| compound | space group | system | method | remark | result | experiment |
|---|---|---|---|---|---|---|
| Tl2CdGeS4(100) | I-42m | 3.8 Å thick film | DFT-HSE06 | - | calculated direct band gap 1.593 eV | - |
| Cu2GeSe3 | Cmc21 | - | DFT-r2SCAN | - | E_f -0.3 eV atom⁻¹ | Cu2GeSe3 (Cc): formation enthalpy = -170 kJ/mol (at 298 K, by electromotive force measurements) |
| A15 triniobium aluminide | - | - | rev-vdW-DF2 | - | N(E) within ~0.4 eV of EF 1.277 states/eV per atom | - |
| LaHfRh2(110) | P4/mmm | 4.6 Å thick film | DFT-HSE06 | - | work function Φ 3.2 eV | - |
| MnCuGa(10-10) | P-62m | 14.1 Å thick film | r2SCAN+rVV10 | - | magnetic moment 1.3 μ_B/atom | - |
| Sc4PdNi2Zn | R-3m | titanium replacing scandium (next to 4 Ni, 1 Pd and 3 Zn), substituted fraction x = 1/16 | DFT-r2SCAN | - | N(E) within ~0.4 eV of EF 0.700 states/eV per atom | - |
| Rh2Au3Zn4 | P-3m1 | (10-10) surface, 7.4 Å film | DFT-HSE06 | - | work function Φ 4.5 eV | - |
| strontium arsenide(100) | Immm | 6.8 Å thick film | DFT-PBEsol | - | work function Φ 3.0 eV | - |
| ScPdGa | Pnma | (001) surface, 15.0 Å film | DFT-r2SCAN | - | average nearest-neighbor distance 2.614 Å; slab thickness between the outermost nuclei 13.82 Å; minimum distance between any two atoms 2.444 Å | - |
| NiAuIn4(101) | P4/mmm | 11.0 Å thick film | AM05 | - | calculated E_gap 0.0 eV | - |
| Ba2Ag2AsSb(11-20) | P-6m2 | 9.4 Å thick film | HISS | - | CBM depth below vacuum 2.7 eV | - |
| Co2PtCu5 | Cmmm | - | DFT (LDA) | - | N(E) within ~0.4 eV of EF 0.966 states/eV per atom; spin polarization ratio near the Fermi energy -65.51 %; highest spin moment of any atom 1.541 μ_B | - |
| Sn4PtS10 | C2/m | - | rev-vdW-DF2 | - | harmonic average of the effective mass of holes over crystal directions 0.697 m₀ | - |
| LaAs5 | P21/m | lead replacing arsenic (5-fold site), substituted fraction x = 1/30 | PET-MAD-S 1.6 (machine-learned potential) | - | substitutional energy 0.5 eV | - |
| Hf5AlPb2(101) | I4/mcm | 4.9 Å thick film | PET-MAD-S 1.6 (machine-learned potential) | - | surface energy per unit area 1.5 J/m^2 | - |
| ilmenite-type zinc metagermanate(10-11) | R-3 | 8.2 Å thick film | DFT-r2SCAN | - | surface energy per unit area 1.5 J/m^2 | - |
| KAgF5 | - | (100) film, about 13 Å thick (on the ordered crystal's own axes), with Br for the outermost F | DFT-r2SCAN | - | N(E) within ~0.2 eV of EF 0.332 states/eV per atom | - |
| WPd4 | I4/m | (001) surface, 7.6 Å film | r2SCAN+SOC | - | work function Φ 4.9 eV | - |
| Fe2P2O7 | C2/m | - | PBEsol+SOC | - | highest spin moment of any atom 3.608 μ_B; largest orbital moment magnitude on any atom 0.036 μ_B | - |
| MgNi4Zn | F-43m | gallium replacing zinc, substituted fraction x = 1/4 | optB86b-vdW | doubtful: it includes the strain energy of another functional's geometry | substitutional energy -0.2 eV | - |
| β-SrCN2 | R-3m | (11-20) surface, 3.9 Å film | DFT-r2SCAN | - | valence band maximum below the vacuum level 4.9 eV | - |
| Ta5Ru(110) | P4/mmm | 9.1 Å thick film | HSEsol+SOC | doubtful: it includes the strain energy of another functional's geometry | surface energy per unit area 3.0 J/m^2 | - |
| In7Sn5 | Pmm2 | - | PBEsol+D3(BJ) | - | E_f 0.0 eV atom⁻¹ | - |
| Sc3ZnGa2 | P4/mmm | - | BEEF-vdW | - | N(E) within ~0.4 eV of EF 0.615 states/eV per atom | - |
| ScZrCoZn | F-43m | - | DFT-HSE06 | - | Poisson's ratio νH in the Hill approximation 0.298 | - |
| In2Al2NP3(11-20) | P3m1 | 3.8 Å thick film | DFT-HSE06 | - | calculated E_gap 3.0 eV | - |
| Fe2GeO5(010) | Cmcm | 9.8 Å thick film | DFT-r2SCAN | - | surface energy per unit area 1.1 J/m^2 | - |
| Ba4SiCl4 | C2/m | - | MS1 | doubtful: it includes the strain energy of another functional's geometry | E_f -1.9 eV atom⁻¹ | - |
| V3Mo2 | R-3m | - | DFT-r2SCAN | - | calculated E_gap 0.0 eV | - |
| WMoS4 | Pc | - | DFT (LDA) | - | harmonic average of the effective mass of holes over crystal directions 0.773 m₀ | - |
| magnesium hexafluorostannate | R-3 | bismuth replacing tin, substituted fraction x = 1/4 | DFT-HSE06 | - | substitutional energy 3.4 eV | - |
| sigma-Ni2P2O7 | P21/c | (010) surface, 4.9 Å film | DFT-HSE06 | not the ground state | calculated E_gap 4.2 eV | - |